Formula & Space group & Method & Remark & Net moment [μB per atom] & measured \\
\hline
NiAs-type CoSb & P6$_3$/mmc & DFT (r2SCAN) & - & 0.00 & - \\
Mg$_3$Pd$_{13}$Si$_2$ & P4/mmm & DFT (r2SCAN) & - & 0.00 & - \\
Sc14Sn3N13 & R-3m & r²SCAN+rVV10 & - & 0.00 & - \\
CuMg$_4$Zn$_{12}$Be$_2$AlTe$_{20}$ & P1 & DFT (r2SCAN) & - & 0.00 & - \\
Sc$_7$In$_3$S$_{12}$ & C2/m & r²SCAN+rVV10 & - & 0.00 & - \\
NbC & P6$_3$/mmc & DFT (r2SCAN) & - & 0.00 & - \\
Al$_2$SiS & I$\bar{4}$2d & DFT (r2SCAN) & - & 0.00 & - \\
La$_2$BeO$_4$ & I4/mmm & DFT (r2SCAN) & - & 0.00 & - \\
Cs2ZrTe3O12 & R-3m & DFT (r2SCAN) & - & 0.00 & - \\
tetragonal LiInO$_2$ & - & DFT (r2SCAN) & - & 0.00 & - \\
Sr$_{29}$La$_2$O$_{32}$ & I4/mmm & DFT (r2SCAN) & - & 0.00 & - \\
KThIr$_3$Si$_3$ & P4/nmm & r²SCAN+rVV10 & - & 0.00 & - \\
Pt$_5$Ge & P$\bar{3}$m1 & r²SCAN+rVV10 & - & 0.00 & - \\
W4ReSi10 & Immm & DFT (r2SCAN) & - & 0.00 & - \\
delta-MoN & P63mc & DFT (PBEsol) & - & 0.00 & - \\
TaPd$_3$ & P6$_3$/mmc & DFT (r2SCAN) & - & 0.00 & - \\
ScCu4P2 & P42/mnm & DFT (r2SCAN) & - & 0.00 & - \\
Ba$_3$TaF$_{11}$ & Cmcm & r²SCAN+rVV10 & - & 0.00 & - \\
Ba$_2$La$_3$Zn$_4$ & I4/mmm & r²SCAN+rVV10 & the magnetic order is undecided & 0.06 & - \\
LiVO2 & Fd-3m & DFT (r2SCAN) & the magnetic order is undecided & 0.00 & - \\
Ho$_2$Mn$_2$O$_7$ & Imm2 & r²SCAN+U & 4f moments left out; the magnetic order is undecided & 0.55 & Ho2Mn2O7 (Fd-3m): saturation moment per atom = 1.127 μB (powder, SQUID saturation magnetisation at 5 K) \\
PtSeI & Pmmn & rev-vdW-DF2 & - & 0.00 & - \\
UBC & I4$_1$/amd & DFT (r2SCAN) & - & 0.03 & - \\
PdIn$_{11}$W$_{12}$O$_{48}$ & Cm & r²SCAN+U & the magnetic order is undecided & 0.15 & - \\
LiGdMgN$_2$ & P2/m & DFT (r2SCAN) & the magnetic order is undecided & 1.40 & - \\
CsIr$_4$Ga$_2$Sn$_2$ & I4/mmm & DFT (r2SCAN) & - & 0.00 & - \\
Ti$_3$VO$_6$ & Cc & DFT (r2SCAN) & - & 0.00 & - \\
LaSi & Cmcm & r²SCAN+rVV10 & - & 0.00 & - \\
Ni$_5$CuGe$_3$ & P6$_3$/mcm & DFT (r2SCAN) & - & 0.00 & - \\
Mg$_5$Sn$_3$Si$_2$P$_{10}$ & I$\bar{4}$ & r²SCAN+rVV10 & - & 0.00 & - \\
Zr$_2$Ge$_2$SiTe & Cmcm & r²SCAN+rVV10 & - & 0.00 & - \\
Be$_4$BCl$_3$F$_8$ & Amm2 & DFT (r2SCAN) & - & 0.00 & - \\